According to r2SCAN meta-GGA, K3AlP2 (Ibam) has a ΔEf of -0.64 eV atom⁻¹. According to HSE06 hybrid DFT, alpha-BaZn2As2 (Pnma) has a theoretical bandgap of 0.78 eV. Experiment gives BaZn2As2 (tetragonal ThCr2Si2-type (beta), I4/mmm) a band gap of 0.23 eV (ceramic, four-probe dc conductivity). At the r2SCAN meta-GGA level, Ti3B4 (Immm) shows a volume per atom of 9.7 Å³/atom. According to r²SCAN+rVV10, tetragonal ThSb2 (thorium diantimonide) (P4/nmm) has a volume per atom of 29.4 Å³/atom. As measured, it has a volume of 28.97 Å³/atom (diffraction). At the r2SCAN meta-GGA level, orthorhombic BaNb2O6 (barium metaniobate) (Amm2) shows a volume per atom of 14.4 Å³/atom. In experiments on BaNb2O6 (P21/c), the volume is 13.86 Å³/atom (diffraction). At the HSE06 hybrid DFT level, monoclinic MgHg(SeO3)2 (P21/c) shows a theoretical Eg^dir of 4.60 eV. According to r2SCAN meta-GGA, CsCdP7 (P321) has a net magnetization of 0.00 μ_B/atom. At the HSE06 hybrid DFT level, trigonal Cs2LiGaF6 (P-3m1) shows a theoretical bandgap of 8.97 eV. At the DD-r²SCANH level, tetragonal NaLiO (P4/nmm) shows a theoretical bandgap of 7.25 eV. At the DFT (PBE) level, orthorhombic Cs10Pd3Pt2 (Immm) shows a D_calc of 4.56 g/cm3 and a cohesive energy Ec of 1.94 eV atom⁻¹. At the r2SCAN meta-GGA level, triclinic KGaTeO5 (P-1) shows a ΔEf of -1.61 eV atom⁻¹. At the a learned potential, harmonic, on a structure that the potential relaxed and DFT didn't level, RbNbO3 (P4mm) shows a minimum optical mode frequency at Γ from a machine-learning force field (MLFF, imaginary modes negative) of -186 cm⁻¹, an ω_max(Γ) (MLIP, no LO-TO splitting) of 677 cm⁻¹, a lowest phonon frequency at cell-doubling wavevectors from a machine-learning potential (negative if imaginary) of -175 cm⁻¹, a frequency of the most unstable phonon mode with a machine-learned interatomic potential (negative, or 0 if all modes are stable) of -186 cm⁻¹ and a highest phonon frequency from a machine-learned interatomic potential of 885 cm⁻¹. According to r²SCAN+rVV10, hexagonal Cr(IO3)3 (P63) has a volume per atom of 14.1 Å³/atom. According to GW (G₀W₀@r²SCAN), GeSi2O6 (C2/c) has a theoretical bandgap of 8.59 eV. At the r²SCAN+rVV10 level, cubic ZnNiTe (F-43m) shows a ΔEf of -0.20 eV atom⁻¹. According to r2SCAN meta-GGA, CaMgGe (Pnma) has a D_calc of 3.28 g/cm3, a formation energy with respect to competing phases of -93 meV/atom and a cohesive energy Ec of 3.22 eV atom⁻¹. At the r²SCAN+rVV10 level, Rb2ThBr6 (P21/c) shows a net magnetization of 0.00 μ_B/atom. According to r2SCAN meta-GGA, cubic WB (tungsten monoboride) (Fm-3m) has a net magnetization of 0.00 μ_B/atom. According to r2SCAN meta-GGA, orthorhombic Bi2S11 (Pmn21) has a net magnetization of 0.00 μ_B/atom. According to DFT (PBE), C15 ScCo2 (no spin) has an incompressibility of 163 GPa. At the HSE06 hybrid DFT level, hexagonal Mn3Se2S (P-62m) shows a theoretical bandgap of 2.06 eV. According to r²SCAN+rVV10, monoclinic LuO(SH) (C2/m) has a D_calc of 6.40 g/cm3 and a cohesive energy Ec of 5.37 eV atom⁻¹. According to DFT (PBE), Cu2Sb-type diiron arsenide has a highest magnetic moment on any atom of 2.23 μ_B, a magnetic polarization J of 0.00 T, a spin polarization ratio at the Fermi energy (absolute value) of 0.0 % and an energy gain of the FM state over the most stable alternative spin configuration of -4 meV per magnetic atom. Measurements on Fe2As (P4/nmm) find an ordered moment of 1.28 μB (Cu2Sb type, for Fe, site M(I)). According to r2SCAN meta-GGA, tetragonal SrFeH8 (I4mm) has a volume per atom of 8.2 Å³/atom. At the r²SCAN+rVV10 level, Lu3ScTe6 (C2/m) shows a D_calc of 6.93 g/cm3, a formation energy with respect to competing phases of 54 meV/atom and a cohesive energy Ec of 4.77 eV atom⁻¹. According to r2SCAN meta-GGA, trigonal Rb2PdC2 (P-3m1) has a volume per atom of 26.5 Å³/atom. In the lab, it shows a volume of 26.30 Å³/atom (diffraction). According to r²SCAN+rVV10, tetragonal MnBe2P2 (I-42d) has a net magnetization of 0.00 μ_B/atom. According to HSE06 hybrid DFT, melilite-type Na2LiBe2F7 has a ΔEf of -3.21 eV atom⁻¹. At the r2SCAN meta-GGA level, orthorhombic LiGe2N3 (Cmc21) shows a ΔEf of -0.38 eV atom⁻¹. At the r2SCAN meta-GGA level, hexagonal YbGe2 (ytterbium digermanide) (P6/mmm) shows a volume per atom of 21.5 Å³/atom. At the DFT (PBE) level, K4TlI5 (C2/m) shows a volume per atom of 46.1 Å³/atom. At the r²SCAN+rVV10 with independent particles and HSE06's gap, where absorption reaches 1 per μm level, orthorhombic Tl2InBr3 (Cmcm) (gap: HSE06, wavelength: 490, thickness: 500) shows an absorption onset (α = 1 μm⁻¹) of 2.36 eV.